Crystal; Space group; Case; Theory; Remark; Result; experiment
CsBiO2; C2/c; neutral O vacancy, 32-atom cell; hybrid DFT (HSE06); -; "theoretical largest Eg near the Fermi energy 1.746 eV; theoretical E_gap (HOMO-LUMO) 1.746 eV"; -
beta-NaFeO2-type ZnGeN2; -; Be replacing Ge (Be_Ge), substituted fraction x = 1/8; DFT (r2SCAN); -; "theoretical largest Eg near the Fermi energy 2.388 eV; theoretical E_gap (HOMO-LUMO) 0.000 eV"; ZnGeN2 (Pna21): band gap = 3.4 eV (vapor-liquid-solid grown, photoluminescence)
W2SSeTe2; P3m1, trigonal; Cl replacing S (Cl_S), substituted fraction x = 1/4; r²SCAN+D3(BJ); -; "theoretical largest Eg near the Fermi energy 0.251 eV; theoretical E_gap (HOMO-LUMO) 0.000 eV"; -
Ni2ZrSnO6; R3; neutral Zr-on-Ni antisite (site 1 of 2), 40-atom cell; DFT (PBEsol); not the ground state; "theoretical largest Eg near the Fermi energy 0.562 eV; theoretical E_gap (HOMO-LUMO) 0.000 eV"; -
KInP2S7; C2; -; hybrid DFT (HSE06); -; "theoretical largest Eg near the Fermi energy 3.215 eV; theoretical E_gap (HOMO-LUMO) 3.215 eV"; -
KH3Cu2P2O8F2; C2/m, monoclinic; -; DFT (PBEsol); -; "theoretical largest Eg near the Fermi energy 2.529 eV; theoretical E_gap (HOMO-LUMO) 0.431 eV"; -
In4Ga2P5As; Cm, monoclinic; -; r²SCAN+D3(BJ); -; "theoretical largest Eg near the Fermi energy 1.054 eV; theoretical E_gap (HOMO-LUMO) 1.054 eV"; -
CdZnO2; P2, monoclinic; Al replacing Zn (Al_Zn) (site 2 of 2), substituted fraction x = 1/6; DFT (r2SCAN); -; "theoretical largest Eg near the Fermi energy 0.406 eV; theoretical E_gap (HOMO-LUMO) 0.000 eV"; -
MgTi2O5; C2/c, monoclinic; Bi replacing Ti (Bi_Ti), substituted fraction x = 1/12; hybrid DFT (HSE06); -; "theoretical largest Eg near the Fermi energy 1.618 eV; theoretical E_gap (HOMO-LUMO) 1.131 eV; net magnetic moment of the simulation cell (spin only) 1 μB; max. atomic spin moment ms 0.163 μB"; undoped MgTi2O5 (alloy, Cmcm): band gap = 3.4 eV
delafossite LaCuO2; -; Eu replacing La (Eu_La), 6.25% Eu doping; hybrid DFT (HSE06); doubtful; theoretical largest Eg near the Fermi energy 2.501 eV; -
Ga3AlSe4; P6_3mc, hexagonal; neutral Se-site vacancy (V_Se) (site 3 of 4), 48 atoms per supercell; r²SCAN+D3(BJ)-ATM; -; "theoretical largest Eg near the Fermi energy 0.601 eV; theoretical E_gap (HOMO-LUMO) 0.601 eV"; -
Na2ScCrO4; P2/m, monoclinic; -; r²SCAN0; -; "theoretical largest Eg near the Fermi energy 5.869 eV; theoretical E_gap (HOMO-LUMO) 5.869 eV; max. atomic spin moment ms 2.652 μB"; -
BaMgB2O5; C2, monoclinic; -; SG4; -; "theoretical largest Eg near the Fermi energy 4.459 eV; theoretical E_gap (HOMO-LUMO) 4.459 eV"; -
La3NbO7; Cmcm, orthorhombic; -; PBE0; -; "theoretical largest Eg near the Fermi energy 5.227 eV; theoretical E_gap (HOMO-LUMO) 5.227 eV"; La3NbO7 (phase not stated): band gap = 3.9 eV (powder)
Ga5Al2As5Sb2; P1, triclinic; neutral Al-on-As antisite defect (Al_As) (site 3 of 5), 28 atoms per supercell; TASK; -; "theoretical largest Eg near the Fermi energy 0.939 eV; theoretical E_gap (HOMO-LUMO) 0.000 eV"; -
La3Y2LuO9; P3m1, trigonal; N replacing O (N_O) (next to 2 La, 1 Lu and 1 Y), 11.1% N doping; DD-RSH-CAM; -; "theoretical largest Eg near the Fermi energy 4.249 eV; theoretical E_gap (HOMO-LUMO) 4.249 eV; net magnetic moment of the simulation cell (spin only) 1 μB; max. atomic spin moment ms 0.797 μB"; -
Cd2Hg2SSe3; R3m, rhombohedral; -; B3LYP; -; "theoretical largest Eg near the Fermi energy 0.733 eV; theoretical E_gap (HOMO-LUMO) 0.733 eV"; -
MgGa2Se2Te2; C2, monoclinic; Li replacing Mg (Li_Mg), substituted fraction x = 1/5; DD-r²SCANH; -; "theoretical largest Eg near the Fermi energy 2.050 eV; net magnetic moment of the simulation cell (spin only) 1 μB; max. atomic spin moment ms 0.120 μB"; -
GaAl2BAs4; Pmm2, orthorhombic; -; hybrid DFT (HSE06); -; "theoretical largest Eg near the Fermi energy 1.383 eV; theoretical E_gap (HOMO-LUMO) 1.383 eV"; -
TeS; P1, triclinic; Br replacing S (Br_S) (site 1 of 3), 8.33% Br doping; HSE06+D3(BJ); -; "theoretical largest Eg near the Fermi energy 0.481 eV; theoretical E_gap (HOMO-LUMO) 0.000 eV"; -
InAlN2; Pmn2_1, orthorhombic; neutral In-site vacancy (V_In) (site 2 of 2), 32 atoms per supercell; DFT (PBEsol); -; "theoretical largest Eg near the Fermi energy 0.311 eV; theoretical E_gap (HOMO-LUMO) 0.000 eV"; Al0.5In0.5N (alloy, wurtzite, P63mc): optical gap = 2.56 eV (film, sputtered on sapphire, degenerate n-type 10^20-10^21 cm-3, Burstein-Moss shifted)
Li2BF5; Fddd, orthorhombic; -; hybrid DFT (HSE06); -; "theoretical largest Eg near the Fermi energy 10.09 eV; theoretical E_gap (HOMO-LUMO) 10.09 eV"; -
Ga2Al3N2P3; P1, triclinic; Si replacing Al (Si_Al) (site 2 of 3), substituted fraction x = 1/9; r²SCAN+D3(BJ); -; "theoretical largest Eg near the Fermi energy 0.274 eV; theoretical E_gap (HOMO-LUMO) 0.000 eV"; -
AlN; Fm-3m; -; RS-DDH; -; "theoretical largest Eg near the Fermi energy 6.518 eV; theoretical E_gap (HOMO-LUMO) 6.518 eV"; AlN (2H, P63mc): band gap = 6.2 eV (direct)
MoSSe; P3m1, trigonal; -; DD-RSH-CAM; -; "theoretical largest Eg near the Fermi energy 1.052 eV; theoretical E_gap (HOMO-LUMO) 1.052 eV"; MoSSe (Janus 1H monolayer, P3m1): optical gap = 1.75 eV (monolayer, 77 K, photoluminescence)
Ca5ZnO6; C2/m, monoclinic; Bi replacing Ca (Bi_Ca) (site 3 of 3), substituted fraction x = 1/20; DFT (PBEsol); -; "theoretical largest Eg near the Fermi energy 2.736 eV; theoretical E_gap (HOMO-LUMO) 0.000 eV"; -
Cd7ZnSe8; Cm; As substituting for Se (site 1 of 8), 1 in 16; hybrid DFT (HSE06); -; "theoretical largest Eg near the Fermi energy 1.073 eV; theoretical E_gap (HOMO-LUMO) 0.000 eV"; -
Cs2SnBr2Cl4; I4/mmm, tetragonal; -; hybrid DFT (HSE06); doubtful; theoretical largest Eg near the Fermi energy 3.282 eV; -
Cu2CdGeTe4; I-42m, tetragonal; Au replacing Cu (Au_Cu), substituted fraction x = 1/8; AM05; -; "theoretical largest Eg near the Fermi energy 0.245 eV; theoretical E_gap (HOMO-LUMO) 0.000 eV"; -
M-type LuTaO4; C2/c, monoclinic; -; hybrid DFT (HSE06); -; "theoretical largest Eg near the Fermi energy 5.648 eV; theoretical E_gap (HOMO-LUMO) 5.648 eV"; -
Hf4SnS7Se3; P3m1, trigonal; Zr replacing Hf (Zr_Hf) (site 3 of 4), substituted fraction x = 1/12; DD-PBE0; -; "theoretical largest Eg near the Fermi energy 1.236 eV; theoretical E_gap (HOMO-LUMO) 1.236 eV"; -
In3Al3P5As; P1, triclinic; neutral P-site vacancy (V_P) (site 4 of 5), 24 atoms per supercell; DFT-LDA; -; "theoretical largest Eg near the Fermi energy 0.295 eV; theoretical E_gap (HOMO-LUMO) 0.000 eV"; -